Simulation summary

SOGGA predicts that a neutral Rh-on-Ta antisite in TaRh2Ga in P4/mmm (32-atom cell) has a density of states N(E) averaged over approximately E_F ± 0.4 eV of 0.504 states/eV per atom.

Measurements on AgZnPO4 (P21/c) find a volume of 14.08 Å³/atom (296 K, diffraction). r²SCAN+rVV10 predicts that silver zinc phosphate in #82 has a mean atomic volume of 14 Å³ per atom.